We ran PBEsol on La<sub>6</sub>TiNbBi<sub>10</sub> (space group P-31m) and found that its volume per atom is 28.6 Å³ per atom.
In experiments on BiOF (P4/nmm) at ambient pressure, the volume is 14.66 Å³/atom (diffraction). We ran r2SCAN on BiOF (space group R-3m) (at 9 GPa) and found that its volume per atom is 14.3 Å³ per atom.
When CoNi5Si3 (space group Amm2) is calculated with HSE06, the calculated E<sub>g</sub> is 0.00 eV.
When SeS (space group P1) (+3% biaxial strain in the (001) plane) is calculated with PET-MAD-S 1.6+D3(BJ) (machine-learned potential), the volume per atom is 28.2 Å³ per atom.
We ran PBEsol on LaNi2B2C (space group I4/mmm) (on the lattice of UNi2B2C) and found that its average nearest-neighbor distance ⟨d<sub>NN</sub>⟩ is 1.841 Å and its ⟨d<sub>NN</sub>⟩ (La site, 4-fold coordination) is 2.437 Å.
We ran r2SCAN on PdNi<sub>5</sub> (space group P-62m) and found that its net spin moment is 0.66 μB per atom.
When ordered ZnS<sub>0.5</sub>Se<sub>0.5</sub> (space group I4<sub>1</sub>/amd) is calculated with MACE-MPA-0 (machine-learned potential), the formation enthalpy is -0.46 eV per atom.
We ran PBEsol on Sc2PdZn (space group Fm-3m) and found that its formation enthalpy is -0.62 eV per atom.
When Fr<sub>2</sub>ZrH<sub>6</sub> (space group P-3m1) is calculated with HSE06, the formation enthalpy is -0.08 eV per atom.
When PbMgSSe (space group R3m) (R3m order with 50% unlike pairs) is calculated with SevenNet-0 (machine-learned potential), the volume per atom is 23.8 Å³ per atom.
We ran LDA+SOC on Si<sub>2</sub>Te<sub>3</sub> (space group P-31m) and found that its near-Fermi-level density of states (DOS, window half-width ≈ 0.2 eV) is 0.382 states/eV per atom.
We ran SOGGA on InFeIr<sub>2</sub> (space group Fm-3m) and found that its lowest ω<sub>opt</sub>(Γ) (< 0 if imaginary) is 130.4 cm⁻¹.